Simulation summary

formula  symmetry  method  remark  result  measured
hexagonal AuGaMg  P-62m, #189  r²SCAN  -  volume per atom 17.7 Å³ per atom  volume = 17.62 Å³/atom (296 K, diffraction)
monoclinic NbTe2  -  r2SCAN+D4  -  density 7.15 g cm⁻³; ΔE vs. competing phases -51 meV/atom; electronic density of states at the Fermi level N(E_F) 0.37 per eV per atom  density = 7.37 g/cm³ (monoclinic, distorted octahedral)
tetragonal C4NbTi4  I4/m, #87  r²SCAN  -  rigidity modulus 159 GPa; Young's modulus 385 GPa  -
CuAu-ordered AsGa2P  -  HSE06  -  theoretical smallest direct gap 1.96 eV  GaP0.5As0.5 (alloy, F-43m): smallest direct gap = 2.04 eV (polycrystal, 1e+17 carriers per cm³, 300 K, electroreflectance)
orthorhombic BaPRbS4  Pnma, #62  HSE06  -  theoretical smallest direct gap 3.55 eV; theoretical electronic band gap E_g with SOC included 3.54 eV; density 3.10 g cm⁻³; ΔE vs. competing phases -37 meV/atom  -
trigonal Ag17Al9In9O36Tl  P3m1, #156  r2SCANh  -  volume per atom 12.8 Å³ per atom  -
monoclinic AgCdGaTe3  Cm, #8  HSE06  -  theoretical smallest direct gap 0.75 eV; theoretical electronic band gap E_g with SOC included 0.60 eV  -
monoclinic DyHf4N6  C2/m, #12  r²SCAN  4f moments left out  magnetization M 0.00 μB/atom  -